ScGaO₃ (space group Pnma) by hybrid DFT (HSE06) -> calculated band gap 6.2 eV
BaLa2ZnO5 (space group I4/mcm) by r2SCAN0 -> calculated band gap 5.7 eV [experimental value: optical gap = 4.7 eV (roughly, from a Tauc plot for an indirect gap, at an unstated temperature, by diffuse reflectance, on a powder)]
RbZnScS3 (space group Cmcm) by r2SCAN+rVV10 -> calculated band gap 2.4 eV
ZnTe (space group P6₄22) by DD-r2SCANH with spin-orbit coupling -> calculated band gap 1.4 eV [experimental value: ZnTe (F-43m): band gap = 2.39 eV (2 K)]
elpasolite Cs₂NaScF₆ (space group Fm3̄m) by hybrid DFT (HSE06) -> calculated band gap 9.4 eV
GaAlAsP (space group R3m) by G0W0 with spin-orbit coupling -> calculated band gap 2.3 eV
cristobalite-like GeSe2 (space group I-42d) by DD-r2SCANH with spin-orbit coupling -> calculated band gap 2.5 eV [experimental value: GeSe2 (amorphous): optical gap = 2.2 eV (optical absorption)]
Mn₅Co₃ (space group Im3̄m) by r2SCAN+rVV10 -> calculated band gap 0.0 eV